1. Ga$_{7}$Sb$_{5}$Te$_{3}$ (R3m): DFT (r2SCAN) enthalpy of formation -0.3 eV per atom
2. Cs$_{2}$Pt$_{3}$Se$_{4}$ (Fmmm): an optimally tuned hybrid (PBE-based, with a spin-orbit correction) theoretical E$_{g}$,dir − E$_{g}$,fund (OT hybrid functional) 0.16 eV
3. Lu2Si2O7 (C2/m): PBE0 E$_{g}$^PBE0 7.28 eV [measured: optical gap 7.15 eV (10 K, exciton peak in synchrotron VUV luminescence excitation)]
4. MnFeSiN3 (P21): DFT (r2SCAN) enthalpy of formation -0.7 eV per atom